Calculated properties

| Formula | Symmetry | System | experiment | Theory | Remark | Result |
|---|---|---|---|---|---|---|
| Ti8Ta(100) slab | I4/mmm | t_film = 8.7 Å | - | r2SCAN+D3(BJ) | - | average DOS within approximately ±0.2 eV of the Fermi level 1.351 states/eV per atom |
| LaRhNiSi2 | I-4m2 | - | - | PBEsol+DMFT | - | computed energy gap 0.0 eV |
| Sr2AgCu3Sb4 | P-4m2 | - | - | optB88-vdW | - | average DOS within approximately ±0.4 eV of the Fermi level 0.320 states/eV per atom |
| Pd2Al | - | film with its surfaces parallel to the (001) planes, approximately 15 Å thick, with Ag on the outermost Pd sites | - | PBEsol | - | electron work function 4.5 eV |
| ZnMoO4 | C2/c | - | ZnMoO4 (P2/c): band gap 3.17 eV (powder, diffuse reflectance) | HSE06 | - | computed energy gap 4.1 eV |
| Nb3Mo4 | R3m | neutral Mo-on-Nb antisite (site 3 of 3), 28-atom cell | - | PBEsol | - | average DOS within approximately ±0.4 eV of the Fermi level 0.544 states/eV per atom |
| BaSrPtGe | R3m | (11-20) surface, 11.0 Å film | - | mBEEF | doubtful: it includes the strain energy of another functional's geometry | surface energy σ 0.6 J/m^2 |
| AgGaBr2I2 | P1 | neutral vacant silver site (Va_Ag), supercell of 30 atoms | - | PBEsol | doubtful | M_tot per cell 0.195 Bohr magnetons; largest single-site spin moment (m_max) 0.017 Bohr magnetons |